First-principles data

Crystal & Symmetry & System & Functional & Remark & Result & expt. \\
\hline
LiCuSe₂ & Pnnm, No. 58 & (010) surface & HSE06, as a correction to r2SCAN+rVV10 & - & ionisation energy by HSE06 5.54 eV; electron affinity by HSE06 at the most stable face 5.11 eV & - \\
β-gallium(II) selenide & P6₃/mmc, No. 194 & (0001) surface & HSE06, as a correction to r2SCAN+rVV10 & - & ionisation energy by HSE06 5.35 eV; electron affinity by HSE06 3.59 eV & GaSe (P-6m2): ionisation energy 5.4 eV (ultraviolet photoemission in ultrahigh vacuum); GaSe (phase not stated): electron affinity 3.35 eV \\
cobalt dititanate (CoTi₂O₅) & Cmcm, No. 63 & (023) surface & HSE06, as a correction to r2SCAN+rVV10 & about 0.4 eV less on a face of like energy & ionisation energy by HSE06 6.88 eV; electron affinity by HSE06 at the most stable face 3.80 eV & - \\
Pb₃Ti₂O₇ & I4/mmm, No. 139 & (001) surface & HSE06, as a correction to r2SCAN+rVV10 & the crystal distorts in a learned potential & ionisation energy by HSE06 5.05 eV; electron affinity by HSE06 2.43 eV & - \\
Ag₂HgSiTe₄ & I4̄2m, No. 121 & (001) surface & HSE06, as a correction to r2SCAN+rVV10 & about 0.4 eV more on a face of like energy & ionisation energy by HSE06 4.97 eV; electron affinity by HSE06 at the most stable face 4.29 eV & - \\
CuAlTeS & Cc, No. 9 & (010) surface & HSE06, as a correction to r2SCAN+rVV10 & - & ionisation energy by HSE06 5.90 eV; electron affinity by HSE06 at the most stable face 3.42 eV & - \\
hafnium carbodiimide (Hf(CN₂)₂) & Pbcn, No. 60 & (010) surface & HSE06, as a correction to r2SCAN+rVV10 & - & ionisation energy by HSE06 7.53 eV; electron affinity by HSE06 at the most stable face 3.40 eV & - \\
CdGaSbTe & R3m, No. 160 & (112̄0) surface & HSE06, as a correction to r2SCAN+rVV10 & - & ionisation energy by HSE06 5.08 eV; electron affinity by HSE06 4.21 eV & - \\
RbCrF₆ & R3̄, No. 148 & (112̄0) surface & HSE06, as a correction to r2SCAN+rVV10 & - & ionisation energy by HSE06 10.22 eV; electron affinity by HSE06 at the most stable face 7.28 eV & - \\
monoclinic zirconium(IV) molybdate & C2/c, No. 15 & (001) surface & HSE06, as a correction to r2SCAN+rVV10 & about 0.8 eV more on a face of like energy & ionisation energy by HSE06 9.17 eV; electron affinity by HSE06 4.79 eV & - \\
Zn₃MoN₄ & Pmn2₁, No. 31 & (010) surface & HSE06, as a correction to r2SCAN+rVV10 & - & ionisation energy by HSE06 6.15 eV; electron affinity by HSE06 at the most stable face 2.85 eV & - \\
Y(SeO₃)F & P2₁/c, No. 14 & (011) surface & HSE06, as a correction to r2SCAN+rVV10 & about 0.8 eV more on a face of like energy & ionisation energy by HSE06 8.00 eV; electron affinity by HSE06 at the most stable face 2.19 eV & - \\